{"compound": "L12 YIn3", "system": "-3% (001) biaxial strain", "method": "PBEsol", "phonon contribution to the basal-plane electrical resistivity at 300 K [μΩ cm]": 10.73, "e-ph resistivity at 300 K (I ∥ c) [μΩ cm]": 13.55, "e-ph coupling constant": 0.400, "electron mean free path at 300 K [nm]": 10.89, "measured": "unstrained YIn3 (Pm-3m): resistivity = 8 μΩ cm (single crystal, 295 K, four-wire resistance)"}
{"compound": "Hf4CN3", "space_group": "Pm-3m", "method": "LDA", "remark": "doubtful: it includes the strain energy of another functional's geometry", "enthalpy of mixing ΔH_mix from the Fm-3m end members HfC and HfN [meV per atom]": -38.23}
{"compound": "ZnSiN2", "space_group": "R-3m", "system": "ε_[1-100] = -3%, uniaxial", "method": "PBEsol", "polycrystalline longitudinal elastic wave velocity v_l [km s⁻¹]": 8.567, "v_t (polycrystal) [km s⁻¹]": 4.665, "Debye temperature from elastic wave velocities [K]": 762.5}
{"compound": "Sc2InN3", "space_group": "I4/mmm", "system": "+0.75% (001) biaxial strain", "method": "r²SCAN+rVV10", "atomic volume [Å^3/atom]": 12}